CsTmS2 (P63/mmc): calculated and measured properties

Lattice constant a
- calculated, DFT-PBEsol: 4.02 Å
- lab: 4.02 Å

Lattice constant c
- calculated, DFT-PBEsol: 15.7 Å
- lab: 15.959 Å